Calculated properties

La2TeS2 (space group Pnma) was studied in r2SCAN meta-GGA, where its formation energy equals -2.29 eV per atom.
Nd2AuSi3 (space group Imm2) was studied in r2SCAN meta-GGA, where its formation energy equals -0.86 eV per atom.
Yb2OsIr (space group Fm-3m) was studied in r2SCAN+rVV10, where its formation energy equals -0.21 eV per atom.
BaOs2P2 (space group I4/mmm) was studied in DFT (PBE), where its formation energy equals -0.69 eV per atom.
Na3ErCl6 (space group C2/m) was studied in r2SCAN meta-GGA, where its formation energy equals -2.32 eV per atom.
SnPm₂I₂ (space group R3̄m, rhombohedral) was studied in vdW-DF3-opt2, where its formation energy equals -1.16 eV per atom.
Within r2SCAN+rVV10, BeCsBN₂ (space group Fmmm, orthorhombic) is found to have a formation energy of -1.04 eV per atom.
Within r2SCAN meta-GGA, IrSi₂ (space group C2/m, monoclinic) is found to have a formation energy of -0.55 eV per atom.
Zn₄P₆N₁₂Te (space group I4̄3m, cubic) was studied in r2SCAN meta-GGA, where its formation energy equals -0.65 eV per atom.
Within r2SCAN meta-GGA, Pd₂Sr₃As₂ (space group Immm, orthorhombic) is found to have a formation energy of -0.88 eV per atom.
Within r2SCAN meta-GGA, CrFeF₄ (space group C2/m, monoclinic) is found to have a formation energy of -2.54 eV per atom.
Within r2SCAN meta-GGA, ZnIr₂B₂ (space group I4/mmm, tetragonal) is found to have a formation energy of -0.35 eV per atom.
Within r2SCAN meta-GGA, Al₆SmLa₂ (space group P6/mmm, hexagonal) is found to have a formation energy of -0.52 eV per atom.
Within r2SCAN meta-GGA, ThGd₂C₂I (space group P3̄m1, trigonal) is found to have a formation energy of -0.75 eV per atom.
Experimentally, Al2Te3 (phase not stated) has a formation enthalpy of -78 kcal/mol (298 K, combustion microbomb calorimetry). Al₂Te₃ (space group Cc, monoclinic) was studied in r2SCAN+rVV10, where its formation energy equals -0.52 eV per atom.
Sn₂Tl₂S₅ (space group C2/c, monoclinic) was studied in r2SCAN+rVV10, where its formation energy equals -0.51 eV per atom.
Within r2SCAN+rVV10, VZrP (space group Pnma, orthorhombic) is found to have a formation energy of -1.24 eV per atom.
Within r2SCAN meta-GGA, Ni₂ScHo₂ (space group P4/mbm, tetragonal) is found to have a formation energy of -0.33 eV per atom.
Within r2SCAN+rVV10, AcKTe₂ (space group Fm3̄m, cubic) is found to have a formation energy of -1.60 eV per atom.
Within r2SCAN meta-GGA, Ni₂MgGd₂ (space group P4/mbm, tetragonal) is found to have a formation energy of -0.27 eV per atom.
Within r2SCAN meta-GGA, AuBaSi (space group P6₃/mmc, hexagonal) is found to have a formation energy of -0.66 eV per atom.
Na3Sc(BO3)2 (space group P21/c) was studied in r2SCAN meta-GGA, where its formation energy equals -2.68 eV per atom.
Within r2SCAN+rVV10, TlPt₂Sb (space group P6̄m2, hexagonal) is found to have a formation energy of -0.31 eV per atom.
YThNi4 (space group P4/nmm) was studied in r2SCAN meta-GGA, where its formation energy equals -0.36 eV per atom.
CuLiTe (space group P6₃mc, hexagonal) was studied in r2SCAN+rVV10, where its formation energy equals -0.59 eV per atom.
BeNi (space group Pm3̄m, cubic) was studied in r2SCAN meta-GGA, where its formation energy equals -0.46 eV per atom.
Within r2SCAN meta-GGA, Ta₄ZrB₁₀ (space group Cmmm, orthorhombic) is found to have a formation energy of -0.76 eV per atom.
Within r2SCAN meta-GGA, Pt₂IrCa₃Sr₃ (space group P3m1, trigonal) is found to have a formation energy of -0.57 eV per atom.
V₄Ba₇O₁₇ (space group R3̄m, rhombohedral) was studied in r2SCAN meta-GGA, where its formation energy equals -3.03 eV per atom.
Within r2SCAN meta-GGA, CaRh2B2 (space group Fddd) is found to have a formation energy of -0.70 eV per atom.
Measurements on Cs2Te (Pnma) find a formation enthalpy of -363 kJ/mol (at 298.15 K, by solution calorimetry). Cs₂Te (space group Pnma, orthorhombic) was studied in r2SCAN+rVV10, where its formation energy equals -1.26 eV per atom.
Within r2SCAN meta-GGA, RbPaO3 (space group R-3m) is found to have a formation energy of -3.15 eV per atom.